Simulation summary

Formula	Symmetry	Case	Method	Remark	Result	lab value
MgCdZnTe3(11-20)	P3m1	6.8 Å slab	PBE	-	specific surface energy 0.25 J/m2	-
YAlSi	Cmcm	-	PET-OMat-S (machine-learned potential)	-	volume 19.7 Å³ per atom	volume = 19.57 Å³/atom (diffraction)
ScNb2VB4(010)	Amm2	8.3 Å slab	r2SCAN	-	calculated band-gap energy 0.00 eV	-
HfSSe	P21/m	sheet, 1 monolayer	HSE06@PBE	-	calculated band-gap energy 1.71 eV	-
BiSb(11-20)	R3m	11.2 Å slab	PBE0@PBE	doubtful: the step to a band edge, which was taken from another method's bands, may not hold here	valence band maximum below the vacuum level 4.73 eV	-
Ba3SrTaNbO9	P3m1	-	PW91	-	E_f -3.06 eV per atom	-
HfTiV2O8	Cm	-	PBE+rVV10L	-	magnetic moment per atom 0.17 μB per atom	-
Mn2NiAuSb2(11-20)	R3m	4.3 Å slab	PBEsol	-	magnetic moment per atom 1.50 μB per atom	-